[GW (G0W0 from PBE)] wurtzite SiC, +2% biaxial strain parallel to (0001): calculated smallest direct gap = 4.665 eV; vs expt.: unstrained SiC (3C, F-43m): smallest direct gap = 5.8 eV (X5v-X1c critical point transition, assigned with band calculation, reflectivity)
[LAK] B3Al2Sb5 (I-4m2): calculated smallest direct gap = 0.447 eV
[HSE06@PBE] Cd2SnZnO4 (Amm2): calculated smallest direct gap = 2.163 eV
[MS2] low cristobalite (SiO2): calculated smallest direct gap = 5.892 eV; vs expt.: SiO2 (P42/mnm): optical gap = 8.75 eV (single crystal, 290 K, optical absorption threshold)
[HSEsol] SiGe (Pm): calculated smallest direct gap = 1.060 eV
[r2SCAN meta-GGA] beta-Zr2N2S: calculated smallest direct gap = 1.997 eV
[DFT (PBEsol)] orthorhombic As2O5 (Fdd2, No. 43), at the lattice parameters of P2O5: calculated smallest direct gap = 2.032 eV
[HSEsol] cubic Sc2Sn2O7 (Fd-3m, No. 227), external pressure of 12 GPa: calculated smallest direct gap = 4.708 eV
[HSE06@PBE] Ge5SiN8 (R-3m), +3% biaxial strain in the (0001) plane: calculated smallest direct gap = 2.546 eV
[DFT (PBE)] trigonal Li2Ba2Mg2O5 (P-3m1, No. 164): calculated smallest direct gap = 1.988 eV
[PBE0@PBE] β-Si3N4, P63/m symmetry prior to optimization: calculated smallest direct gap = 6.745 eV; vs expt.: Si3N4 (γ, spinel, Fd-3m): band gap = 5.05 eV
[r2SCAN meta-GGA] K3NaCr2O8 (P-3m1), at 3 GPa: calculated smallest direct gap = 3.110 eV